Q: What does r²SCAN give for Ir7Rh (Fm-3m, No. 225)?
A: The average volume per atom is 14.1 Å^3/atom.

Q: What does GAM give for Ru3LaB2 (P6/mmm, No. 191)?
A: The average volume per atom is 13.3 Å^3/atom.
In the lab, it shows a volume of 13.63 Å³/atom (diffraction).

Q: What does r²SCAN+rVV10 give for SrPbCu2O2Se2 (P3m1)?
A: The average volume per atom is 19.4 Å^3/atom.

Task: estimate the GGA-PBEsol result for Si3CO8 (C2).
Answer: average volume per atom 14.1 Å^3/atom

Task: estimate the MACE-MPA-0 (machine-learned potential) result for ZnMgO2 (P3m1, No. 156).
Answer: average volume per atom 12.3 Å^3/atom

Q: What does vdW-DF3-opt1 give for SrBaAs2 (P-6m2, No. 187)?
A: The average volume per atom is 32.8 Å^3/atom.

Q: What does PET-MAD-S 1.6 (machine-learned potential) give for YSc6AlN8 (Cmmm)?
A: The average volume per atom is 11.3 Å^3/atom.

Q: What does r²SCAN give for Al4Pt (R-3m, No. 166)?
A: The average volume per atom is 15.6 Å^3/atom.

Task: estimate the PET-OMat-S (machine-learned potential) result for CdMg3Ba2Ge4 (C222, No. 21).
Answer: average volume per atom 25.3 Å^3/atom

Q: What does PET-OMAD-S (machine-learned potential) give for SnSi3 (P-3m1)?
A: The average volume per atom is 23.3 Å^3/atom.

Task: estimate the PET-OMAD-S (machine-learned potential) result for Sc3In2AlN6 (P-3m1).
Answer: average volume per atom 11.1 Å^3/atom

Task: estimate the HISS+SOC result for Cd3AgLa2 (P-6m2, No. 187).
Answer: average volume per atom 26.5 Å^3/atom

Q: What does r²SCAN give for scheelite-type LuVO4 (I41/a) (-0.5% biaxial strain in the (110) plane)?
A: The average volume per atom is 11.3 Å^3/atom.
In the lab, unstrained LuVO4 (I41/amd) shows a volume of 12.80 Å³/atom (298 K, diffraction).

Task: estimate the LDA result for Ag2WSe4 (I-42m).
Answer: average volume per atom 24.7 Å^3/atom

Task: estimate the r²SCAN+rVV10 result for Cu2CdSiS2Te2 (Fmm2) (at 2 GPa).
Answer: average volume per atom 22.3 Å^3/atom

Q: What does r²SCAN give for Cd2HgS2Te (P3m1)?
A: The average volume per atom is 28.6 Å^3/atom.

Task: estimate the BEEF-vdW result for Ga2AgRh3 (P4/mmm, No. 123).
Answer: average volume per atom 14.9 Å^3/atom

Q: What does r²SCAN give for Al2GaN2P (P3m1, No. 156) (-2.25% uniaxial strain along [11-20])?
A: The average volume per atom is 13.5 Å^3/atom.

Task: estimate the r²SCAN result for HfVSi (P4/nmm).
Answer: average volume per atom 15.8 Å^3/atom

Q: What does optPBE-vdW give for PdNb2 (I4/mcm, No. 140) (-2.4% biaxial strain in the (001) plane)?
A: The average volume per atom is 17.2 Å^3/atom.

Q: What does HSE give for InAlY2O6 (Cm, No. 8) (-3% biaxial strain in the (100) plane)?
A: The average volume per atom is 12.3 Å^3/atom.

Q: What does HSE give for Ru3Nb (P63/mmc, No. 194)?
A: The average volume per atom is 14.3 Å^3/atom.

Q: What does GGA-PBEsol give for 27R-silicon carbide (R3m, No. 160) (+1.5% uniaxial strain along [1-100])?
A: The average volume per atom is 10.4 Å^3/atom.
In the lab, unstrained SiC (27-layer polytype, R3m) shows a volume of 10.34 Å³/atom (diffraction).

Task: estimate the r²SCAN result for Pd2ZrCa (P4/mmm, No. 123).
Answer: average volume per atom 20.6 Å^3/atom